DFT results

Ge₂CO₆ in C222, #21, at 5 GPa by DFT (r2SCAN) → calculated minimum direct band gap 4.480 eV
stishovite (SiO2) in P42/mnm by DFT-PBEsol → calculated minimum direct band gap 4.990 eV; vs experimental value: optical gap 8.75 eV (single crystal, 290 K, optical absorption threshold)
Sr₂ZrTiO₆ in I4/m, #87, at 2 GPa by r2SCANh → calculated minimum direct band gap 3.934 eV
zinc metasilicate in C2/m, #12, +3% uniaxial strain along [010], other dimensions held by DFT-PBE → calculated minimum direct band gap 2.648 eV
HgZnSeTe in R3m, #160 by r2SCAN0 → calculated minimum direct band gap 1.268 eV
Rb₄Pd₃Ni₃S₈ in C2, #5 by hybrid DFT (HSE06) → calculated minimum direct band gap 2.437 eV
HgCdSeTe in R3m by PBE0 → calculated minimum direct band gap 0.889 eV
HfSSe in P3m1, +1% biaxial strain in the (0001) plane, other dimensions held by GW (G0W0 from PBE) → calculated minimum direct band gap 2.556 eV
wurtzite zinc(II) sulfide in P6₃mc, #186 by DFT-PBEsol → calculated minimum direct band gap 2.151 eV; vs experimental value: band gap 3.91 eV (2H, 2 K, gap at Gamma)
GeSi₃O₈ in P4̄, #81, +2% uniaxial strain along [100] by HSE06@PBE → calculated minimum direct band gap 7.057 eV
Ga₃P₂As in P3m1, #156 by PBE0 → calculated minimum direct band gap 3.041 eV
Li₂BiNbO₆ in Amm2, #38, -3% uniaxial strain along [010] by LAK → calculated minimum direct band gap 0.783 eV